First-principles data

When Y2InGaO6 in R3, No. 146 is calculated with PBE0@PBE, the computed smallest direct gap is 5.344 eV.
When SrPbZr2O6 in Pmm2, No. 25 is calculated with DFT-HSE06, the computed smallest direct gap is 4.875 eV.
In experiments on AlAs (zincblende, F-43m), the smallest direct gap is 3.03 eV (300 K, excitonic gap, photoluminescence). We ran rSCAN on wurtzite AlAs in P63mc and found that its computed smallest direct gap is 2.235 eV.
When SiGe in Cm (-1% biaxial strain in the (010) plane) is calculated with DFT-PBEsol, the computed smallest direct gap is 0.543 eV.
When CaBe3O4 in P-62c, No. 190 is calculated with DFT-PBEsol, the computed smallest direct gap is 3.812 eV.
We ran PBE+U on ZrNF in F-43m, No. 216 and found that its computed smallest direct gap is 3.724 eV.
As measured, Bi2Se3 (R-3m) has a band gap of 0.27 eV (tetradymite, 298 K). When rhombohedral Bi2Se3 is calculated with r2SCAN+D4, the computed smallest direct gap is 0.665 eV.
We ran PBE0@PBE on Cd2SSe in P3m1 (+1% uniaxial strain along [11-20]) and found that its computed smallest direct gap is 2.309 eV.
As measured, Mg0.25Zn0.75O (alloy, wurtzite, P63mc) has a band gap of 3.8 eV (film, 300 K, optical absorption). When MgZn3O4 in Amm2 is calculated with GW (G0W0 from PBEsol), the computed smallest direct gap is 2.514 eV.
When MgCdIn4O8 in F-43m (-3% uniaxial strain along [110]) is calculated with HSE06@PBE, the computed smallest direct gap is 2.956 eV.
When CSi2O6 in C2 is calculated with GW (G0W0 from PBE), the computed smallest direct gap is 9.382 eV.
When ordered LiBr0.75Cl0.25 in Pm-3m, No. 221 is calculated with HSE06@PBE, the computed smallest direct gap is 6.326 eV.